Simulation summary

## ordered CuI₀.₂₅Cl₀.₇₅ in P4̄3m, -3% equibiaxial strain in (111), other strain components zero
PBE0 results
remark: doubtful: the pseudopotential, basis or grid may have caused an error
calculated E_g: 2.43 eV

## Cr2OTeI2 in Pmm2
LDA+U results
calculated E_g: 0.00 eV

## In₂Ga₂PAs₃ in Pm
hybrid DFT (HSE06) results
calculated E_g: 1.03 eV

## In₃GaSe₃S, nanosheet, -2.4% equibiaxial in-plane strain
HSE06@PBE results
calculated E_g: 2.72 eV

## vacancy-ordered double perovskite K₂SeBr₆
r2SCAN+rVV10 results
calculated E_g: 1.90 eV

## alpha-TiO in C2/m
DFT (LDA) results
calculated E_g: 0.00 eV

## rock-salt NaBr in Fm3̄m, P = 1.5 GPa
PBE0@PBE results
calculated E_g: 6.31 eV
measured: NaBr (rock-salt, Fm-3m) at ambient pressure: band gap 7.5 eV (approximate)

## Ti₆CN₅ in P2/m, under +2.25% shear between [010] and [100]
DFT (PBEsol) results
calculated E_g: 0.00 eV

## ZnTiO₃ in R3c, in the ZnZrO₃ lattice
DFT (PBE) results
calculated E_g: 3.04 eV
measured: unstrained ZnTiO3 (R-3): band gap 3.1 eV

## Mg₃P₂ in Pn3̄m
hybrid DFT (HSE06) results
calculated E_g: 1.76 eV
measured: Mg3P2 (Ia-3): band gap 1.6 eV (approximate value)

## Sn₃CO₈ in C2
HSE06@PBE results
calculated E_g: 2.83 eV

## ordered PdSe₀.₇₅S₁.₂₅ in R3
MS2 results
calculated E_g: 0.00 eV

## InSb in F4̄3m, in the GaSb lattice
HSE06+D3(BJ)-ATM+SOC results
calculated E_g: 1.17 eV
measured: unstrained InSb (sphalerite, F-43m): band gap 0.18 eV (at Γ)

## PtPdNi₂ in I4/mmm
SCAN results
calculated E_g: 0.00 eV

## Sn2GeTe3 in P-3m1
B3LYP results
calculated E_g: 0.77 eV

## Sb₂GaP₂As in Imm2
DFT (PBE) results
calculated E_g: 0.00 eV

## HgBa₂Ca₂Pd₃O₈ in P4/mmm
r2SCAN+rVV10 results
calculated E_g: 0.00 eV

## Ba₂ScTaO₆ in Fm3̄m, in the Ba₂GaTaO₆ lattice
HSEsol results
calculated E_g: 4.70 eV
measured: unstrained Ba2ScTaO6 (Fm-3m): band gap 4.66 eV (powder, diffuse reflectance)

## AlSb in F4̄3m, P = 3 GPa
DFT (r2SCAN) results
calculated E_g: 1.45 eV
measured: AlSb (F-43m) at ambient pressure: band gap 1.6 eV

## NaLiTa₂O₆ in R32, uniaxially strained by +4.5% along [11̄00], zero transverse strain
DFT (PBE) results
calculated E_g: 2.79 eV

## WNiSi in Amm2, under +4.5% shear between [010] and [100]
DFT (PBE) results
calculated E_g: 0.00 eV

## Cu₂AlGaO₄ in P3̄m1
GW (G0W0 from PBE) results
calculated E_g: 2.31 eV
measured: CuAl0.5Ga0.5O2 (alloy, R-3m): band gap 2.84 eV (optical absorption)

## WZ AlAs
RPBE results
calculated E_g: 1.74 eV
measured: AlAs (zincblende, F-43m): band gap 2.13 eV (300 K, indirect)

## YScAl₂N₄ in Pmm2
PBE0 results
calculated E_g: 2.60 eV

## ordered Sn₀.₂Si₀.₈C in Cm, under uniaxial strain of -1% in the [010] direction
optB88-vdW results
calculated E_g: 1.03 eV

## β-Mg₂P₂O₇, +0.8% (001) biaxial strain
PBE0@PBE results
calculated E_g: 8.15 eV

## TiNb3Co8 in P-4m2, -0.5% biaxial strain in the (001) plane
DFT (PBE) results
calculated E_g: 0.00 eV

## In₂GaAl₃N₆ in Cm, uniaxially strained by +1.6% along [010], zero transverse strain
PBE0@PBE results
calculated E_g: 3.15 eV

## RbLiSO in P3m1, in the KLiSO lattice
PBE+D3 results
calculated E_g: 0.59 eV

## In₆Te₃Se₂S in Cm, under +3.38% shear between [010] and [001]
PBE+D3(BJ) results
remark: doubtful: the gap is so narrow that the bands may be crossed or inverted
calculated E_g: 0.02 eV

## GeBi₃InTe₇ in P3m1, P = 2 GPa
HSE06@PBE results
calculated E_g: 0.35 eV

## EuCaMn4P4 in P2/m, +1.6% biaxial strain in the (001) plane, other dimensions held
DFT (PBE) results
calculated E_g: 0.00 eV